Compound & Symmetry & Case & Theory & Remark & Result & experiment \\
\hline
CHf$_2$N$_4$ & P$\bar{3}$m1, trigonal & - & r2SCAN & - & average volume per atom 12.3 Å³ per atom & - \\
Al$_3$InTe$_4$ & P6$_3$mc, hexagonal & - & r2SCAN+rVV10 & - & K$_0$ 25 GPa & - \\
Au$_2$Pd$_3$Sc & Cmmm, orthorhombic & - & r2SCAN & - & average volume per atom 16.3 Å³ per atom & - \\
CdMg$_2$S$_2$Se & Cmc2$_1$, orthorhombic & $\mathrm{N_{i}}$ center & the study of a defect (r2SCAN+rVV10, against HSE06's band edges) & - & defect formation energy E$_f$ (E$_F$ at midgap, most favorable chemical potentials) 4.02 eV; interstitial E$_f$ at E$_F$ = E$_g$/2 (elemental chemical potential) 2.99 eV & - \\
tetragonal tungsten monoboride & - & Ti in dilute solid solution & r2SCAN & - & solution enthalpy ΔH$_{sol}$ of titanium -2.50 eV; enthalpy of solution of Ti at saturation -0.22 eV; V(cell with one Ti solute) − V(pristine cell) -0.6 Å^3 & - \\
BrLuO$_3$Ti & C2/m, monoclinic & - & r2SCAN & - & r2SCAN electronic dielectric constant 4.63 & - \\
N$_3$Sc$_2$Y & C2/m, monoclinic & - & the study of doping limits (r2SCAN, against HSE06's band edges) & - & p-type dopability limit above the valence band edge 0.05 eV; n-type doping limit below the conduction band minimum -2.16 eV; minimum of the electron and hole doping limits -2.16 eV & - \\
Fe$_3$GaNi$_6$ & P2$_1$/m, monoclinic & (113) facet & r2SCAN & - & r2SCAN energy change on adsorption of H$_2$O without dissociation -0.51 eV & - \\
half-Heusler AlLiSi & - & - & HSE06 & - & calculated bandgap energy 0.47 eV & - \\
SSc$_3$Se$_2$ & Immm, orthorhombic & - & PBEsol & - & D$_{calc}$ 4.78 g/cm³; ΔE vs. competing phases 54 meV/atom; total density of states (TDOS) at E$_F$ 0.52 per eV per atom & - \\
Hf$_3$N$_5$Sc$_3$ & Cm, monoclinic & - & r2SCAN & - & average volume per atom 12.6 Å³ per atom & - \\
B$_8$NbPd$_{15}$ & Cm, monoclinic & - & r2SCAN & - & K$_0$ 184 GPa & - \\
As$_2$Ge$_3$Te$_6$ & R$\bar{3}$m, rhombohedral & - & HSE06+D3 & - & average volume per atom 25.4 Å³ per atom & - \\
MgTe$_5$Zn$_4$ & I$\bar{4}$m2, tetragonal & (101) facet & r2SCAN+rVV10 & - & surface energy γ 0.50 J m⁻² & - \\
Sr3Sn5 & Cmcm & - & r2SCAN & - & K$_0$ 36 GPa & - \\
Hf$_3$Na$_2$Te$_6$ & C2/m, monoclinic & (001) facet & r2SCAN+rVV10 & - & WF 1.64 eV & - \\
Ni$_2$Sc$_3$ & P$\bar{1}$, triclinic & (1$\bar{2}$0) facet, nonmagnetic calculation & r2SCAN & - & WF 3.51 eV & - \\
Ni$_3$Y$_2$Zn & R$\bar{3}$m, rhombohedral & - & r2SCAN & - & magnetic moment per atom 0.00 μ_B/atom & - \\
AuPbSm & P6$_3$/mmc, hexagonal & (10$\bar{1}$2) facet & r2SCAN & - & surface energy γ 0.58 J m⁻² & - \\
Mg3TeO6 & R3 & - & r2SCAN & - & shear modulus 88 GPa; Young's modulus (Y) 220 GPa & - \\
melilite-type Ge$_2$O$_7$Sr$_2$Zn & - & - & r2SCAN+rVV10 & - & shear modulus 39 GPa; Young's modulus (Y) 102 GPa & - \\
Ga$_2$O$_8$V$_3$ & Cmce, orthorhombic & - & r2SCAN & - & magnetic moment per atom 0.00 μ_B/atom & - \\
Ca2NF & I41/amd & - & HSE06 & - & magnetic moment per atom 0.00 μ_B/atom & - \\
Zr2Ni3Si & P63/mmc & - & PBEsol & - & magnetic moment per atom 0.00 μ_B/atom & - \\
C$_4$OZr$_8$ & P$\bar{4}$m2, tetragonal & - & r2SCAN & - & γ (most stable face and termination) 1.63 J m⁻²; WF of the most easily formed facet in its most stable termination 3.03 eV & - \\
ClCu$_3$S$_3$Te & R3m, rhombohedral & (0001) facet & r2SCAN & may be polar & surface energy γ 0.30 J m⁻² & - \\
GdO$_6$SbSn & P312, trigonal & - & r2SCAN & - & E$_f$ -2.32 eV per atom & - \\
hcp Sc & P63/mmc & no spin & r2SCAN+rVV10 & - & calculated bandgap energy 0.00 eV & Sc (P63/mmc): band gap = 0 eV (a metal, no gap) \\
calcium nitride bromide & R$\bar{3}$m, rhombohedral & - & r2SCAN & - & K$_0$ 61 GPa & - \\
RuZr$_2$ & P4/mmm, tetragonal & - & r2SCAN & - & equilibrium crystal shape (ECS) elongation 1; equilibrium crystal shape (ECS) flatness 1.13; Wulff area fraction of the main facet family 41.3 %; ⟨γ⟩_Wulff 1.89 J m⁻²; E$_f$ of a 5 nm nanoparticle -0.168 eV per atom; ECS sphericity 0.94 & - \\
P$_{16}$Pt$_{16}$SrY$_{15}$ & Fmm2, orthorhombic & - & r2SCAN & - & E$_f$ -1.49 eV per atom & - \\
MgMnTe2 & P-4m2 & (112) surface & r2SCAN+rVV10 & - & ionisation energy 5.85 eV & - \\